Calculated properties

Ni3Al5 (C2/m, #12), +3% biaxial strain parallel to (001) by r2SCAN → D(E) averaged from about 0.2 eV below to about 0.2 eV above E_F 0.306 states/eV per atom, strain energy per atom 13.02 meV per atom, half-trace of the in-plane stress tensor (compression negative) 5.199 GPa
Ag2Zn3Tl3 (R32) by r2SCAN+SOC → D(E) averaged from about 0.2 eV below to about 0.2 eV above E_F 0.341 states/eV per atom
WAs (Cmcm, #63), +1.5% biaxial strain parallel to (001) by r2SCAN → a 3.314 Å, b lattice parameter 9.148 Å, length of lattice vector c 12.73 Å, ρ 13.36 g/cm^3, mean nearest-neighbour distance 2.571 Å, shortest As–neighbor distance in the first coordination shell 2.550 Å
TiBr2Cl (Amm2, #38), -0.5% biaxial strain parallel to (100) by PBEsol+DMFT → highest long-lived on-site d-electron moment in the paramagnetic (PM) phase 0.542 μB, largest instantaneous d-shell moment m_inst 1.439 μB, quasiparticle mass renormalization 1.663
IrC4N2H4Br2 (Cmmm, #65) by rVV10 → bulk modulus K 36 GPa
ZnN6 (C2), +0.8% biaxial strain in the (010) plane by PBEsol → hole effective mass (harmonic mean over directions) 1.802 mₑ, strain energy per atom 0.007 meV per atom, half-trace of the in-plane stress tensor (compression negative) 0.230 GPa
C22H17N (C2, #5), at 3 gigapascals by HSE06+D3 → atomic volume 8.2 Å³ per atom [observed: C22H17N (C2) at ambient pressure: volume = 9.67 Å³/atom (133 K, diffraction)]
Ta7Mo (I4/mmm, #139), +0.5% biaxial strain parallel to (001) by PBEsol+DMFT → calculated band gap 0.00 eV
Cd2Hg3ZnS6 (P3m1, #156) by PBEsol → bulk modulus K 62 GPa
Mg2Zn2SeTe3 (P-4m2, #115) by PBEsol → aggregate shear-wave velocity V_S 1.869 km s⁻¹, Debye temperature (elastic) 203.3 K
Pt2PdNi4 (R3m, #160), magnetic ordering: ferromagnetic by PBEsol → D(E) averaged from about 0.4 eV below to about 0.4 eV above E_F 1.477 states/eV per atom, spin polarization around the Fermi energy -54.49 %, largest atomic spin magnetic moment 0.815 μB
Li7Nb12S24 (P-1, #2) by MACE-MPA-0 (machine-learned potential) → arithmetic mean of the Voigt and Reuss shear moduli 29.11 GPa, modulus of elasticity (Hill average) 74.59 GPa, VRH Poisson's ratio 0.281, longitudinal wave velocity of the polycrystalline aggregate 4.794 km s⁻¹, aggregate shear-wave velocity V_S 2.644 km s⁻¹, Debye temperature (elastic) 335.2 K